Calculated properties

compound  space group  system  method  remark  atomic volume [Å³ per atom]  experiment
cubic K2TeBr6  Fm-3m  -3% uniaxial strain along [001]  DFT-PBEsol  -  33  unstrained K2TeBr6 (Fm-3m): volume 34.47 Å³/atom (diffraction)
Nb5Pb  Cmmm, #65  -  DFT-HSE06  -  19  -
Nb2VCr2N5  R3m, #160  -  DFT-PBEsol  -  9  -
BaLa2MgS5  I4/mcm, #140  +2% uniaxial strain along [110]  DFT-r2SCAN  -  25  -
Pd3Ag2  P4/mmm, #123  +2% biaxial strain in the (001) plane  PET-OMat-S (machine-learned potential)  -  16  -
LaNiO3  R-3c  -1.2% uniaxial strain along [1-100]  r2SCAN+SOC  doubtful: the cells may differ in a second way, such as a distortion that only some of them made, so their differences needn't come from the stated change  11  unstrained LaNiO3 (R-3c): volume 11.25 Å³/atom (diffraction)
MgNi2Te3  P6_322, #182  -0.8% biaxial strain in the (0001) plane  PET-OMat-S (machine-learned potential)  -  21  -
CrSe  P6_3/mmc, #194  -  DFT-r2SCAN  -  19  volume 17.97 Å³/atom (diffraction)
YCoNi3Sn6  Cm  -  DFT-PBEsol  -  19  -
SmB5C  P4mm, #99  +0.5% biaxial strain in the (001) plane  DFT-PBEsol  -  10  -
ErAgTe2  P-42_1m, #113  at 2 GPa  CHGNet 0.3.0 (machine-learned potential)  doubtful: it relaxed to a cell whose proportions differ from the given one's by over 8%  29  -
Ag2Ga2STe3  Pm, #6  P1 order with 50% unlike pairs  PET-OMAD-S (machine-learned potential)  -  28  -
CaGaAlSe3Te  P1, #1  -  DFT-r2SCAN  -  29  -
ZrNbPd12Sb2  I4/mmm, #139  -  DFT-HSE06  -  16  -
In3Sc2P5  R-3m, #166  -  MACE-MPA-0 (machine-learned potential)  -  20  -
SbAlCl6  C2/m, #12  -  PET-OMat-S+D3(BJ) (machine-learned potential)  -  30  -
AgCo3Al4  P4/mmm, #123  -  DFT-r2SCAN  -  12  -
WIr5  Amm2, #38  -1.2% biaxial strain in the (100) plane  DFT-PBEsol  -  14  -
CoCuAl4  C2/m, #12  -  MACE-MPA-0 (machine-learned potential)  -  14  -
MnPtNiGa  F-43m, #216  at 4 GPa  DFT-PBEsol  -  13  -
monoclinic benzene (C6H6)  P2_1/c, #14  -3% biaxial strain in the (001) plane  r2SCAN+D3(BJ)  -  9  unstrained C6H6 (P21/c): volume 8.31 Å³/atom (120 K, diffraction)
La6In2C  Fm-3m  -  MACE-MPA-0 (machine-learned potential)  -  30  -
FePd6Ni2  Fmmm  -  DFT-PBEsol  -  13  -
C18H4Cl4N4S4  P-1, #2  at 1.5 GPa  HSE06+D3  -  13  C18H4Cl4N4S4 (P-1) at ambient pressure: volume 13.47 Å³/atom (93 K, diffraction)